Simulation summary

[G0W0 from r²SCAN] tetragonal BeCdO₂ (space group I4̄2d): calculated band gap by G0W0 = 3.42 eV
[G0W0 from r²SCAN] melilite-type Ba₂Ge₂O₇Zn: calculated band gap by G0W0 = 6.01 eV
[G0W0 from r²SCAN] Sr4LaO(BO3)3 (space group Cm): calculated band gap by G0W0 = 6.79 eV
[G0W0 from r²SCAN] rhombohedral Br₃CaNa (space group R3̄): calculated band gap by G0W0 = 7.44 eV
[G0W0 for the filled bands (from r²SCAN, with r²SCAN's spin-orbit coupling)] orthorhombic CaS₄Y₂ (space group Pnma): calculated band gap by G0W0 = 3.12 eV, width of the top group of valence bands by G0W0 = 3.86 eV, calculated excess of G0W0's gap over the width of the top valence bands = -0.74 eV
[G0W0 from r²SCAN] trigonal AlSiTe₃ (space group P3̄1m): calculated band gap by G0W0 = 1.84 eV
[G0W0 from r²SCAN] monoclinic Cl₄CsSb (space group P2/c): calculated band gap by G0W0 = 5.50 eV
[G0W0 from r²SCAN] orthorhombic MgO₄Se (space group Cmcm): calculated band gap by G0W0 = 6.81 eV
[G0W0 from r²SCAN] wurtzite ClLi, atoms: as cut: calculated band gap by G0W0 = 9.42 eV; vs lab value: ClLi (rock-salt, Fm-3m): band gap 9.5 eV (approximate)
[G0W0 from r²SCAN] rhombohedral AlPSeZn (space group R3m): calculated band gap by G0W0 = 3.29 eV
[G0W0 from r²SCAN] triclinic AlFO₄S (space group P1̄): calculated band gap by G0W0 = 10.84 eV
[G0W0 from r²SCAN] tetragonal GaLiS₄Zn₂ (space group I4̄2m): calculated band gap by G0W0 = 4.28 eV
[G0W0 from r²SCAN] beta-BeLi₂O₄Si: calculated band gap by G0W0 = 9.85 eV
[G0W0 from r²SCAN] zincblende MgSe: calculated band gap by G0W0 = 4.63 eV; vs lab value: band gap 4.0 eV (zincblende)
[G0W0 from r²SCAN] PbGeS2 (space group P21/m): calculated band gap by G0W0 = 1.67 eV
[G0W0 from r²SCAN] cubic AsIn (space group F4̄3m): calculated band gap by G0W0 = 0.34 eV; vs lab value: band gap 0.42 eV (zinc blende)
[G0W0 from r²SCAN] tetragonal HoKTe₄ (space group P4/nbm) (remark: 4f levels left out): calculated band gap by G0W0 = 0.95 eV
[G0W0 from r²SCAN] Na2HgO2 (space group I4/mmm): calculated band gap by G0W0 = 3.43 eV
[G0W0 from r²SCAN] weberite-type O₇TaY₃ (space group C222₁): calculated band gap by G0W0 = 5.81 eV
[G0W0 from r²SCAN] inverse spinel In₂MgO₄ (space group P4₁22), against: water: calculated band gap by G0W0 = 3.64 eV
[G0W0 from r²SCAN] orthorhombic Ge₂S₆Si (space group Ibam): calculated band gap by G0W0 = 3.28 eV
[G0W0 from r²SCAN] triclinic AsSe₂Te (space group P1): calculated band gap by G0W0 = 0.83 eV
[G0W0 from r²SCAN] 4H-Se₂Sn: calculated band gap by G0W0 = 0.90 eV; vs lab value: Se2Sn (CdI2 type, P-3m1): band gap 1.03 eV (single crystal, 77 K, indirect, forbidden transitions, phonon energy ignored, optical absorption edge)
[G0W0 from r²SCAN] Bi2AsS2 (space group C2/m): calculated band gap by G0W0 = 0.73 eV
[G0W0 from r²SCAN] MoSeS (space group P-3m1): calculated band gap by G0W0 = 1.21 eV; vs lab value: MoSeS (P3m1): band gap 1.96 eV (film, 1 layer, 13 K, scanning tunnelling spectroscopy)
[G0W0 from r²SCAN] tetragonal O₆Sn₂Ti (space group P4₂/mnm): calculated band gap by G0W0 = 3.94 eV
[G0W0 from r²SCAN] In2Ge2O7 (space group P21/c): calculated band gap by G0W0 = 4.41 eV; vs lab value: In2Ge2O7 (C2/m): band gap 4.43 eV
[G0W0 from r²SCAN] zincblende CdTe (space group F4̄3m), against: water: calculated band gap by G0W0 = 1.74 eV; vs lab value: band gap 1.56 eV (bulk)
[G0W0 from r²SCAN] Rb2SnSi3O9 (space group P63/m): calculated band gap by G0W0 = 7.52 eV
[G0W0 from r²SCAN] trigonal AlF₆LiSr (space group P3̄1c): calculated band gap by G0W0 = 12.66 eV; vs lab value: optical gap 10.4 eV (optical absorption edge)
[G0W0 from r²SCAN] tetragonal NdRbTe₄ (space group P4/nbm) (remark: 4f levels left out): calculated band gap by G0W0 = 1.14 eV
[G0W0 from r²SCAN] monoclinic AgC₃O₃N₂H₃S (space group P2₁/c): calculated band gap by G0W0 = 6.08 eV